Calculated properties

PtCuNi (P3m1)
functional: PBEsol
formation energy: 0.06 eV/atom

K₂GeBr₆ (No. 87)
functional: LAK
electron effective mass: 0.48 m_e

Ni3Sn-type Ni₃In, +3% biaxial strain in the (0001) plane
functional: HSE06
density of states within about 0.2 eV of the Fermi level: 0.339 states/eV per atom
spin polarisation near the Fermi level: -32.75 %
largest spin moment on one atom: 0.676 μB

Ca₄TeSF₄ (No. 65), +2.4% uniaxial strain along [010]
functional: HSE06+BSE
median energy of the optical transitions: 5.567 eV

C₄H₅BrClN₃ (No. 2)
functional: rev-vdW-DF2
remark: doubtful
hole mass (harmonic mean over directions): 1.891 m_e

SnC₂N₂Te₂ (No. 2)
functional: LDA
electron effective mass: 1.36 m_e

Sr₄RhAg₃ (No. 166), on the lattice of Ca4RhAg3
functional: LDA
calculated band gap: 0.00 eV

strontium trisulfide (No. 41), +2.4% biaxial strain in the (001) plane
functional: PBEsol
volume: 24.6 Å³/atom

V2S3 (R-3c)
functional: r²SCAN
volume: 15.6 Å³/atom

Nb2GaC (R3m)
functional: PBEsol
elastic Debye temperature: 533.6 K

Zr2GaB (R-3m)
functional: r²SCAN
volume: 17.7 Å³/atom

manganese aluminum boride MAB phase, +1% uniaxial strain along [001]
functional: PBEsol
density of states within about 0.2 eV of the Fermi level: 0.547 states/eV per atom
spin polarisation near the Fermi level: 31.93 %
largest spin moment on one atom: 0.396 μB
energy relative to the unstrained cell: 1.171 meV/atom
uniaxial stress, positive in tension: 4.093 GPa
experiment: unstrained Mn2AlB2 (Cmmm): ordered moment = 0.71 μB (for Mn, 1.6 K, neutron powder diffraction)

Pb₂ScBiO₆ (No. 148), -0.75% uniaxial strain along [0001]
functional: optPBE-vdW
remark: doubtful
hole mass (harmonic mean over directions): 1.598 m_e

Ti2Nb6C4AsP3 (Cm)
functional: HSE12s
calculated band gap: 0.00 eV

Hf₆MoCu (No. 47)
functional: PBEsol
density of states within about 0.2 eV of the Fermi level: 1.015 states/eV per atom
shear modulus (Hill average): 54.44 GPa
Young's modulus (Hill average): 142.5 GPa
Poisson's ratio (Hill average): 0.309
longitudinal speed of sound in a polycrystal: 3.849 km/s
transverse speed of sound in a polycrystal: 2.025 km/s

ReCo₃ (No. 194)
functional: PBEsol
remark: doubtful
density of states within about 0.2 eV of the Fermi level: 1.192 states/eV per atom